DFT results

* O7Sn2Sr3 (I4/mmm): RPBE electron effective mass m* 0.34 m_e
* HfNbNi2 (P4/mmm): PBEsol+SOC D(E_F) 1.136 states/eV per atom, Fermi velocity averaged over the Fermi surface 3.094 10⁵ m/s
* antiperovskite NSbSr3: LDA atomic volume 26 Å3/atom
* zinc-blende indium monophosphide, -3% uniaxial strain along [110]: PBE+D3(BJ) atomic volume 25 Å3/atom; vs experimental value: unstrained InP (F-43m): volume 25.03 Å³/atom (diffraction)
* Y2CuS4 (I4/mmm): SevenNet-0 (machine-learned potential) elastic stiffness c11 170.8 GPa, elastic stiffness c12 50.05 GPa, elastic stiffness c13 62.10 GPa, elastic stiffness c33 168.7 GPa, elastic stiffness c44 -241.5 GPa
* ordered SrZr0.5Ti0.5O3 (I4/m): PBEsol+U computed E_g^dir 3.114 eV
* AlN3Sc2 (R3), on the lattice of In2AlN3: LDA computed energy band gap 3.0 eV
* D03-ordered triiron aluminide: PET-OMat-S (machine-learned potential) atomic volume 12 Å3/atom
* tetragonal perovskite O3PbV, spins alternating (001) planes: optB86b-vdW (remark: doubtful: it includes the strain energy of another functional's geometry) ΔE with respect to the FM-initialized state 15.84 meV per V atom
* lithium hexafluoromanganate(IV) (P42/mnm): PBEsol0 largest local magnetic moment (spin contribution) 2.568 μB
* TaSiC2 (P63mc): GGA-PBEsol (remark: doubtful: it includes the strain energy of another functional's geometry) E_f 0.1 eV/atom
* ordered In0.5Ga0.25Al0.25N (Cm): GGA-PBEsol (remark: doubtful) mean electronic dielectric constant ε_∞ 7.022, mean long-wavelength refractive index 2.650
* F6NaTiTl (F-43m), on the lattice of KNaTiF6: rSCAN computed energy band gap 3.8 eV
* AsClNi3Y2 (R3m): GGA-PBE density of states N(E) averaged over approximately E_F ± 0.2 eV 0.582 states/eV per atom
* CoCu3 (R-3m), -4.5% biaxial strain in the (11-20) plane: WC total magnetic moment per atom 0.4 μ_B/atom
* B2 CoGa, -3% biaxial strain in the (001) plane: r²SCAN ρ 9.411 g/cc, nearest-neighbor distance averaged over all atoms 2.456 Å, shortest bond length from Co to its first coordination sphere 2.456 Å, longest Co bond length in the first coordination shell 2.456 Å, strain perpendicular to the (001) plane 4.903 %
* ordered WSe1.75Te0.25 (Cm), +1.6% uniaxial strain along [010]: PBE+D3(BJ) atomic volume 21 Å3/atom
* ordered Mg0.5Hg0.5Se5 (C2/m): GGA-PBE atomic volume 27 Å3/atom
* BaPbS2 (R-3m), -2% uniaxial strain along [11-20]: GGA-PBEsol energy relative to the unstrained structure 2.005 meV atom⁻¹, axial stress under uniaxial loading (tensile positive) -1.084 GPa
* Pb2ZrTiO6 (Cm): r²SCAN softest optical mode frequency at q = 0 (negative if unstable) 32.38 cm-1
* MoP (P63/mmc), started as NiAs type: LDA (VWN) density of states N(E) averaged over approximately E_F ± 0.2 eV 0.427 states/eV per atom, Fermi velocity averaged over the Fermi surface 5.936 10⁵ m/s
* La3O6Y (Cm): GGA-PBEsol electron effective mass m* 1.19 m_e
* rutile TiO2 (P42/mnm), -1% biaxial strain in the (001) plane: GFN1-xTB (tight binding) atomic volume 9 Å3/atom; vs experimental value: unstrained TiO2 (P42/mnm): volume 10.40 Å³/atom (diffraction)
* ordered Hf0.5Ti0.5O2 (P-4m2): GGA-PBEsol computed energy band gap 2.4 eV; vs experimental value: Hf0.5Ti0.5O2 (orthorhombic, Pbcn): optical gap 3.42 eV (nanostructure, nanocrystalline sputtered film, allowed indirect transition, optical transmission)
* Ge2Pt3Zn3 (Pm), -1.6% biaxial strain in the (001) plane: GGA-PBEsol a-axis lattice constant 5.358 Å, b-axis length 3.906 Å, c-axis length 5.933 Å, ρ 12.39 g/cc, nearest-neighbor distance averaged over all atoms 2.528 Å, shortest bond length from Ge to its first coordination sphere 2.501 Å
* high quartz (silicon(IV) oxide), -3% biaxial strain in the (0001) plane: MACE-MPA-0+D3(BJ) (machine-learned potential) energy relative to the unstrained structure 11.64 meV atom⁻¹, average in-plane stress (σ_xx + σ_yy)/2 (tensile > 0) -4.479 GPa
* Ti4VCN4 (R3m), +1.5% biaxial strain in the (0001) plane: GGA-PBE atomic volume 10 Å3/atom
* Ta2NbVO10 (Pm), -1.6% biaxial strain in the (001) plane: GGA-PBE (remark: doubtful) hole conductivity effective mass (directional harmonic mean) 2.846 m_e
* W4SeTe7 (P3m1), +2% biaxial strain in the (0001) plane, other dimensions held: HSE06@PBE computed energy band gap 0.8 eV
* TaWS2Se2 (P3m1), +0.5% biaxial strain in the (0001) plane: PBE+D3(BJ) atomic volume 19 Å3/atom
* Cu2InO4Sc (P-3m1): r²SCAN electron effective mass m* 0.52 m_e
* MoPtSi (F-43m): GGA-PBEsol atomic volume 17 Å3/atom